DFT results

formula, space group, case, functional, remark, result, experiment
Mn13Fe3, Amm2, -, DFT-r2SCAN, doubtful: two programs disagree under PBEsol, "near-Fermi-level density of states (DOS, window half-width ≈ 0.4 eV) 0.698 states/eV per atom", -
scandium telluride Sc5Te2, Cmcm, "neutral V_Sc (site 2 of 5), calculated in a cell of 28 atoms", DFT-r2SCAN, -, "near-Fermi-level density of states (DOS, window half-width ≈ 0.4 eV) 0.900 states/eV per atom", -
CuAu-type NiPt, -, -, vdW-DF2, -, "near-Fermi-level density of states (DOS, window half-width ≈ 0.4 eV) 1.443 states/eV per atom; spin polarization near E_F -35.70 %; highest spin moment of any atom 0.673 Bohr magnetons", "Ni0.5Pt0.5 (alloy, Fm-3m): ordered moment = 0.28 μB (for Ni, magnetic diffuse neutron scattering)"
AuAg2In intermetallic, I-4m2, -, DFT-HSE06, -, "near-Fermi-level density of states (DOS, window half-width ≈ 0.4 eV) 0.269 states/eV per atom", -